Computed values

Ca2PdH4 (space group I4/mmm) by MACE-MPA-0 (machine-learned potential) → lowest zone-center optical phonon frequency (negative if imaginary) 113.2 1/cm
rhombohedral AuSiAs (space group R3m), +3% uniaxial strain along [11-20] by optB88-vdW → energy relative to the unstrained structure 5.621 meV per atom, longitudinal stress in uniaxial tension (+) or compression (−) 2.497 GPa
MAX-phase V2CGe by GGA-PBEsol → resistivity ρ at 300 K 23 μΩ cm; vs measured: resistivity = 21 μΩ cm (295 K)
orthorhombic Sc2GeO5 (space group Cmc21), on the lattice of Sc2SiO5 by MACE-MPA-0 (machine-learned potential) (remark: without LO-TO splitting) → highest Γ-point phonon frequency 841 1/cm
trigonal Cd3PbSTe3 (space group P3m1) by PET-OMat-S+D3(BJ) (machine-learned potential) → ΔE_f -0.3 eV per atom
cubic Tl3VSe4 (space group I-43m), +4.5% biaxial strain in the (111) plane, other dimensions held by HSE06 → theoretical direct gap E_g,dir 2.409 eV
rhombohedral Al3PO7 (space group R3m) by HSE06 → theoretical direct gap E_g,dir 7.486 eV
tetragonal TiSi4C5 (space group I-4), +2.4% biaxial strain in the (001) plane by GGA-PBEsol → lowest zone-center optical phonon frequency (negative if imaginary) 284.1 1/cm, ⟨ε_∞⟩ 9.947, long-wavelength refractive index n_∞ averaged over polarisation directions 3.154, Δn (n_e − n_o) -0.044